Simulation summary

Task: estimate the PBEsol result for monoclinic HfMnSi2Zr (#12).
Answer: ΔH_f -0.8 eV per atom

Q: What does MACE-MPA-0 (machine-learned potential) give for alpha-PbO2-type GeO2?
A: The B_0 is 212 GPa.
Experimentally, it has a bulk modulus of 256 GPa (powder, diamond-anvil X-ray diffraction).